DFT results

Ag3Ni (Pm-3m, cubic) by DFT-PBEsol -> formation energy 0.19 eV per atom
Al2InP2Sb (Imm2, orthorhombic) by PET-OMat-S+D3(BJ) (machine-learned potential) -> formation energy -0.28 eV per atom
InAl2NAs2 (P3m1) by DFT-r2SCAN -> formation energy -0.37 eV per atom
SnPd2Au (P4/mmm, tetragonal) by DFT-r2SCAN -> formation energy -0.35 eV per atom
Zn2PdZr3 (P4/mmm, tetragonal) by DFT (LDA) -> formation energy -0.38 eV per atom
chalcopyrite CdSiAs2 by DFT (LDA) (remark: doubtful: it includes the strain energy of another functional's geometry) -> formation energy -0.09 eV per atom [observed: formation enthalpy -74.5 kJ/mol]
NaK2Sb (F-43m, cubic) by DFT (LDA) -> formation energy -0.52 eV per atom
Ti3VCr2N6 (C2/m) by DFT (LDA) (remark: doubtful: it includes the strain energy of another functional's geometry) -> formation energy -1.51 eV per atom
MoTi3Ge2 (P-3m1, trigonal) by DFT-r2SCAN -> formation energy -0.54 eV per atom
Sc3Te2Se (P-3m1) by MS1 -> formation energy -1.29 eV per atom
ordered Ba0.25Ca0.25Sr0.5Au2 (C2/m, monoclinic) by PET-OMat-S (machine-learned potential) -> formation energy -0.73 eV per atom
Ta3N (P-6m2, hexagonal) by DFT-r2SCAN -> formation energy -0.49 eV per atom
Hg4SnSe5 (I4/mmm) by DFT-r2SCAN -> formation energy -0.20 eV per atom
trirutile-type Ta2NiO6 by optB88-vdW (remark: doubtful: it includes the strain energy of another functional's geometry) -> formation energy -2.66 eV per atom
B2 ZnSc (Pm-3m, cubic) by MACE-MPA-0 (machine-learned potential) -> formation energy -0.38 eV per atom [observed: formation enthalpy -83 kJ/mol (298 K, high-temperature direct synthesis calorimetry)]
Bi2Ca2Sr3O2 (P-4m2, tetragonal) by DFT-HSE06 -> formation energy -1.80 eV per atom
Zn2Au2LaBa (P-3m1, trigonal) by DFT-PBEsol -> formation energy -0.58 eV per atom
La2P (Pnnm, orthorhombic) by GAM -> formation energy -0.57 eV per atom
Pt2Co3Al (P2/m, monoclinic) by AM05 (remark: doubtful: it includes the strain energy of another functional's geometry) -> formation energy -0.21 eV per atom
ordered CsAu3Se1.5S0.5 (Cm, monoclinic) by PET-MAD-S 1.6 (machine-learned potential) -> formation energy -0.53 eV per atom
hR24-WB3 by vdW-DF3-opt1 -> formation energy -0.30 eV per atom
In2SSeTe (Cm, monoclinic) by DFT-r2SCAN -> formation energy -0.60 eV per atom
AgPdLa2Ge2 (P-6m2, hexagonal) by r2SCAN+SOC -> formation energy -0.86 eV per atom
Cu2Ta (P6_3/mmc, hexagonal) by r2SCAN+SOC -> formation energy 0.23 eV per atom